{"compound": "lutetium trifluoride", "space_group": "P-3m1, #164", "system": "(10-10) surface plane, 13.2 Å film", "method": "HSE06@PBE", "electron affinity [eV]": 1.5}
{"compound": "indium(III) nitride", "space_group": "F-43m, #216", "system": "(110) surface plane, 7.1 Å film", "method": "DFT-LDA", "electron affinity [eV]": 4.8, "expt.": "InN (P63mc): electron affinity 5.8 eV"}
{"compound": "PbSnSSe", "space_group": "R3m, #160", "system": "(11-20) surface plane, 8.5 Å film", "method": "HSE06 hybrid DFT", "electron affinity [eV]": 3.3}
{"compound": "SnGeSTe", "space_group": "Cm, #8", "system": "(010) surface plane, 8.4 Å film", "method": "DFT (PBEsol)", "electron affinity [eV]": 4.0}
{"compound": "GeO2", "system": "(101) film, about 7 Å thick", "method": "LAK", "electron affinity [eV]": 4.7}
{"compound": "epsilon-indium(II) selenide", "system": "2D form, 1 layer", "method": "HSE06@PBE", "electron affinity [eV]": 4.1, "expt.": "InSe (layered, R3m): electron affinity 4.45 eV (few layers)"}
{"compound": "Si2GeSn", "space_group": "P3m1", "system": "(11-20) surface, 8.1 Å film, hydrogen-capped", "method": "r2SCAN meta-GGA", "electron affinity [eV]": 3.2}
{"compound": "Ga2NP", "space_group": "P3m1", "system": "(11-20) surface, 5.3 Å film", "method": "r2SCAN meta-GGA", "electron affinity [eV]": 4.3}
{"compound": "NaH", "space_group": "Fm-3m", "system": "(110) surface, 8.5 Å film", "method": "PBE0@PBE", "electron affinity [eV]": 0.9}
{"compound": "WMoO6", "space_group": "Pm", "system": "sheet, 2 layers", "method": "rev-vdW-DF2", "remark": "doubtful", "electron affinity [eV]": 7.2}
{"compound": "ordered Ga₀.₅Al₀.₅N", "system": "(110)-oriented slab, about 8 Å thick ({100} on the underlying cubic axes)", "method": "DFT-LDA", "electron affinity [eV]": 3.8}
{"compound": "InGa₂P₂As", "space_group": "Imm2, #44", "system": "(100) surface plane, 4.0 Å film", "method": "HSE06@PBE", "electron affinity [eV]": 3.3}